Computed values

Within HSE06, Ti3Co2Ir3 (P-62m, #189) is found to have an atomic volume of 13.5 Å³/atom. Within LDA, YPO2F2 (P-4m2, #115) is found to have an atomic volume of 11.6 Å³/atom. Within PBEsol, lead(II) sulfide (P21/m, #11) is found to have an atomic volume of 28.6 Å³/atom. In the lab, PbS (Fm-3m) shows a volume of 26.06 Å³/atom (250 K, diffraction). aluminum niobate (F-43m, #216) was studied in SevenNet-0 (machine-learned potential), where its atomic volume equals 24.5 Å³/atom. Within PET-OMAD-S (machine-learned potential), ZrCuAl5 (P4/mmm, #123) is found to have an atomic volume of 16.4 Å³/atom. Within PET-MAD-S 1.6 (machine-learned potential), LaYPt2 (Amm2) is found to have an atomic volume of 23.6 Å³/atom. NaFeO6I (P312) was studied in r2SCAN, where its atomic volume equals 12.3 Å³/atom. ZrTiPt (P4/nmm, #129) was studied in PET-OMat-S (machine-learned potential), where its atomic volume equals 18.1 Å³/atom.